Calculated properties

We ran r2SCAN on LiMg2InSb4 [Pc] and found that its bulk modulus is 36 GPa.
When K3In13As10 [R3m] is calculated with r²SCAN+rVV10, the bulk modulus is 46 GPa.
We ran r2SCAN on potassium magnesium phosphate [P21] and found that its bulk modulus is 42 GPa.
We ran r²SCAN+rVV10 on Nb3TeBr3Cl4 [P3m1] and found that its bulk modulus is 26 GPa.
We ran r2SCAN on Sc4SiBiTe2 [R-3m] and found that its bulk modulus is 67 GPa.
When Au3Ge2Si3P6 [I-43m] is calculated with r2SCAN, the bulk modulus is 93 GPa.
We ran r2SCAN on MnCo4 [R-3m] and found that its bulk modulus is 184 GPa.
We ran r²SCAN+U on RbCuO [Cmcm] and found that its bulk modulus is 27 GPa.
When Ge4MoO11 [P-1] is calculated with r2SCAN, the bulk modulus is 197 GPa.
We ran r2SCAN on Li2Cu9NiGa4S16 [I-42m] and found that its bulk modulus is 76 GPa.
We ran r²SCAN+D4 on Hf4N3F2 [P-3m1] and found that its bulk modulus is 90 GPa.
When ScTa3O6 [R-3] is calculated with r2SCAN, the bulk modulus is 159 GPa.
We ran r2SCAN on ZnSeS2 [Ama2] and found that its bulk modulus is 41 GPa.
We ran r²SCAN+rVV10 on Cs2(NO3)Cl [Pnma] and found that its bulk modulus is 19 GPa.
We ran r2SCAN on Ca2Al3Si5 [Pm] and found that its bulk modulus is 65 GPa.
When NaAlSbAs3 [Pnma] is calculated with r²SCAN+rVV10, the bulk modulus is 34 GPa.
When Li5Sc4NbRh4HgSn5 [I-4] is calculated with r2SCAN, the bulk modulus is 108 GPa.
We ran r²SCAN+rVV10 on MgCd2Sb2 [I41/acd] and found that its bulk modulus is 40 GPa.
We ran r2SCAN on platinum digermanide [Pnnm] and found that its bulk modulus is 126 GPa.
When Zn3AsP [Pmm2] is calculated with r²SCAN+rVV10, the bulk modulus is 75 GPa.
When LaWB4 [Pbam] is calculated with r2SCAN, the bulk modulus is 200 GPa.
We ran PBEsol on rock-salt thorium monoselenide and found that its bulk modulus is 114 GPa. As measured, it has a bulk modulus of 125 GPa (high-pressure X-ray diffraction).
We ran r²SCAN+U on LiLuMo3O8 [P63mc] and found that its bulk modulus is 158 GPa.
When Co4Cr2O9 [P-3c1] is calculated with r2SCAN, the bulk modulus is 261 GPa.
We ran r2SCAN on BaZn3GeN4 [Cm] and found that its bulk modulus is 124 GPa.
We ran r2SCAN on BaPd5 [P6/mmm] and found that its bulk modulus is 112 GPa.
When scandium trialuminide [R-3m] is calculated with r2SCAN, the bulk modulus is 93 GPa. Experiment gives ScAl3 (L12 ordered cubic, Pm-3m) a bulk modulus of 91.5 GPa (298 K).
We ran r2SCAN on Mg2AlNbO6 [R3] and found that its bulk modulus is 194 GPa.
When Cu2Au2SiSe4 [I222] is calculated with r²SCAN+D4, the bulk modulus is 31 GPa.
We ran r2SCAN on Mg4V6N12Te [I-43m] and found that its bulk modulus is 101 GPa.
When VO2F [Cc] is calculated with r²SCAN+U, the bulk modulus is 30 GPa.
When La2O2(O2) [C2/m] is calculated with r2SCAN, the bulk modulus is 128 GPa.